formula  symmetry  case  theory  result  measured
MnFeC<sub>2</sub>O<sub>6</sub>  R-3  (0001) in-plane biaxial strain of -1.5%  PBE  a 4.691 angstrom; lattice parameter c 15.86 angstrom; density 3.805 g/cm3; average distance from each atom to its closest neighbor 1.470 angstrom; smallest first-neighbour distance of oxygen 1.296 angstrom; longest O–neighbour distance in the first coordination sphere 1.296 angstrom  -
aluminum tantalate  Cmmm  (100) in-plane biaxial strain of -1%  PBE  a 6.453 angstrom; length of lattice vector b 6.523 angstrom; lattice parameter c 2.974 angstrom; density 7.214 g/cm3; average distance from each atom to its closest neighbor 1.946 angstrom; smallest first-neighbour distance of aluminum 1.936 angstrom  unstrained AlTaO4 (alumotantite, Pbcn): density 7.47 g/cm³
NdMn<sub>2</sub>Si<sub>2</sub>  I4/mmm  -1% strain applied along the [001] axis  PBEsol  a 3.885 angstrom; lattice parameter c 10.35 angstrom; density 6.596 g/cm3; average distance from each atom to its closest neighbor 2.480 angstrom; smallest first-neighbour distance of manganese 2.342 angstrom; longest Mn–neighbour distance in the first coordination sphere 2.342 angstrom  unstrained NdMn2Si2 (I4/mmm): a = 3.998, c = 10.51 Å (diffraction)
ordered PbHf<sub>0.5</sub>Zr<sub>0.5</sub>O<sub>3</sub>  P4mm  -  r²SCAN  a 5.834 angstrom; lattice parameter c 4.226 angstrom; density 9.004 g/cm3; average distance from each atom to its closest neighbor 2.133 angstrom; smallest first-neighbour distance of hafnium 1.978 angstrom; longest Hf–neighbour distance in the first coordination sphere 2.248 angstrom  -
NbMoRuCo  Pmmm  -  PBEsol  a 3.696 angstrom; length of lattice vector b 3.857 angstrom; lattice parameter c 3.918 angstrom; density 10.37 g/cm3; average distance from each atom to its closest neighbor 2.671 angstrom; smallest first-neighbour distance of cobalt 2.671 angstrom  -
K<sub>3</sub>NaCrCl<sub>6</sub>  R-3m  under 4 GPa pressure  r²SCAN  a 12.07 angstrom; lattice parameter c 6.395 angstrom; density 2.499 g/cm3; average distance from each atom to its closest neighbor 2.629 angstrom; smallest first-neighbour distance of chlorine 2.492 angstrom; longest Cl–neighbour distance in the first coordination sphere 2.492 angstrom  -
SrMg<sub>2</sub>Sb<sub>2</sub>  P-3m1  -  PBE  a 4.742 angstrom; lattice parameter c 7.869 angstrom; density 4.115 g/cm3; average distance from each atom to its closest neighbor 2.989 angstrom  a = 4.7, c = 7.83 Å (diffraction), density 4.2 g/cm³ (Al2CaSi2 type, X-ray density)
KNaWCl6  F-43m  -  PBEsol  a 9.586 angstrom; density 3.458 g/cm3; average distance from each atom to its closest neighbor 2.583 angstrom  -
HfRh<sub>3</sub>  Pm-3m  -  PBEsol  a 3.889 angstrom; density 13.76 g/cm3; average distance from each atom to its closest neighbor 2.750 angstrom  a = 3.912 Å (experimental value quoted from earlier work)
Ti<sub>3</sub>C<sub>2</sub>Ge  P6<sub>3</sub>/mmc  under 3 GPa pressure  r²SCAN  a 3.074 angstrom; lattice parameter c 17.72 angstrom; density 5.503 g/cm3; average distance from each atom to its closest neighbor 2.205 angstrom; smallest first-neighbour distance of germanium 2.727 angstrom; longest Ge–neighbour distance in the first coordination sphere 3.074 angstrom  Ti3C2Ge (P63/mmc) at ambient pressure: a = 3.09, c = 17.76 Å, density 5.55 g/cm³
Cr<sub>3</sub>Nb<sub>3</sub>C<sub>4</sub>  P-3m1  under 5 GPa pressure  PBEsol  a 3.014 angstrom; lattice parameter c 14.04 angstrom; density 7.257 g/cm3; average distance from each atom to its closest neighbor 2.048 angstrom; average distance from the Cr site to its first coordination shell 2.009 angstrom  -
ordered Ag<sub>2</sub>Se<sub>0.5</sub>Te<sub>0.5</sub>  Pc  -  r²SCAN  a 7.807 angstrom; length of lattice vector b 4.458 angstrom; lattice parameter c 8.966 angstrom; density 8.095 g/cm3; average distance from each atom to its closest neighbor 2.760 angstrom; conventional unit-cell parameter β 123.0 deg  -
ordered In<sub>0.4</sub>Ga<sub>0.6</sub>As  R3m  (0001) in-plane biaxial strain of +0.75%  PBEsol  a 4.154 angstrom; lattice parameter c 50.45 angstrom; density 5.375 g/cm3; average distance from each atom to its closest neighbor 2.490 angstrom; smallest first-neighbour distance of indium 2.587 angstrom; longest In–neighbour distance in the first coordination sphere 2.633 angstrom  -
silver  R-3m  -  r²SCAN  a 2.909 angstrom; lattice parameter c 21.30 angstrom; density 10.32 g/cm3; average distance from each atom to its closest neighbor 2.901 angstrom; smallest first-neighbour distance of silver 2.901 angstrom; longest Ag–neighbour distance in the first coordination sphere 2.909 angstrom  Ag (Fm-3m): density 10.5 g/cm³ (bulk)
Sr<sub>2</sub>ZrRuO<sub>6</sub>  P4/mbm  +2% strain applied along the [110] axis  LDA  a 5.563 angstrom; lattice parameter c 8.064 angstrom; density 6.171 g/cm3; average distance from each atom to its closest neighbor 2.102 angstrom; smallest first-neighbour distance of zirconium 2.031 angstrom; longest Zr–neighbour distance in the first coordination sphere 2.068 angstrom  -
Cu<sub>6</sub>ZnGe  P-6m2  -  PBEsol  a 5.157 angstrom; lattice parameter c 4.191 angstrom; density 8.933 g/cm3; average distance from each atom to its closest neighbor 2.562 angstrom; smallest first-neighbour distance of germanium 2.579 angstrom; longest Ge–neighbour distance in the first coordination sphere 2.580 angstrom  -